Hf₄PdAg in P4/mmm was studied in linear response in r2SCAN, where its electron-phonon coupling constant equals 0.55.

Within linear response in r2SCAN, Sc₂InSe in P6₃/mmc is found to have an electron-phonon coupling constant of 0.60.

Within linear response in r2SCAN, Ga₄Se₃S₂ in C2/m is found to have an electron-phonon coupling constant of 0.61.

Within linear response in r2SCAN, Sc₅SeS₄ in R3̄m is found to have an electron-phonon coupling constant of 0.84.

Within linear response in r2SCAN, CrB-type ScSi in Cmcm is found to have an electron-phonon coupling constant of 0.24.

Within linear response in PBEsol, ScTi₂Al₅ in I4/mmm is found to have an electron-phonon coupling constant of 0.26.

Within linear response in r2SCAN, W₃CoB₃ in Cmcm is found to have an electron-phonon coupling constant of 0.36.

Within linear response in r2SCAN, Pr₁₂Ni₆Ge in Im3̄ is found to have an electron-phonon coupling constant of 1.16.

YMgIn in P6₃/mmc was studied in linear response in r2SCAN, where its electron-phonon coupling constant equals 0.12.

Within linear response in r2SCAN, Mo3NiB3 in Cmcm is found to have an electron-phonon coupling constant of 0.35.

Within linear response in r2SCAN, Nb₂VC₂ in C2/m is found to have an electron-phonon coupling constant of 0.37.

La₂ZnBi₄ in P4̄m2 was studied in linear response in PBEsol, where its electron-phonon coupling constant equals 0.32.

Within linear response in PBEsol, Zr₂TiN₃ in Immm is found to have an electron-phonon coupling constant of 0.81.

Within linear response in r2SCAN, In₃SiO₆ in R3̄ is found to have an electron-phonon coupling constant of 0.69.

Within linear response in PBEsol, AlB2-type ScB₂ is found to have an electron-phonon coupling constant of 0.30.

Within linear response in PBEsol, PrPtAl in P6̄2m is found to have an electron-phonon coupling constant of 0.48.

Mo2C in Pbcn was studied in linear response in r2SCAN, where its electron-phonon coupling constant equals 0.69. Experimentally, it has an electron–phonon coupling constant of 0.51 (polycrystal, by McMillan's formula, inverted McMillan formula).

Within linear response in PBEsol, LaNbSi₃ in I4mm is found to have an electron-phonon coupling constant of 0.74.

Sc₃CuO in Cmcm was studied in linear response in r2SCAN, where its electron-phonon coupling constant equals 0.51.

Mg8In in C2/m (spin-orbit: if heavy) was studied in linear response in r2SCAN, where its electron-phonon coupling constant equals 0.29.

KCo₂P₂ in I4/mmm was studied in linear response in r2SCAN, where its electron-phonon coupling constant equals 0.19.

Li₃Sc₅Se₈ in R3̄m was studied in linear response in r2SCAN, where its electron-phonon coupling constant equals 0.23.

TiVB₄ in P6/mmm was studied in linear response in r2SCAN, where its electron-phonon coupling constant equals 0.30.

Sr3AgZn in P21/m was studied in linear response in r2SCAN, where its electron-phonon coupling constant equals 0.31.

Nb5B6 in Cmmm was studied in linear response in r2SCAN, where its electron-phonon coupling constant equals 0.33.

Within linear response in PBEsol, CaMg4Ga2 in P42/mnm is found to have an electron-phonon coupling constant of 0.68.

Pr4GaSe3 in Pm-3m was studied in linear response in r2SCAN, where its electron-phonon coupling constant equals 0.18.

In₃Se₄ in R3̄m was studied in linear response in PBEsol, where its electron-phonon coupling constant equals 0.443.

η-Ti₃NiAl₂O was studied in linear response in r2SCAN, where its electron-phonon coupling constant equals 0.40.

Within linear response in r2SCAN, Y₂Ni in Pnma (spin-orbit: if heavy) is found to have an electron-phonon coupling constant of 0.611.

TiCu₅ in F4̄3m was studied in linear response in r2SCAN, where its electron-phonon coupling constant equals 0.81.

Within linear response in r2SCAN, Y₈InS₄ in I4/m is found to have an electron-phonon coupling constant of 0.19.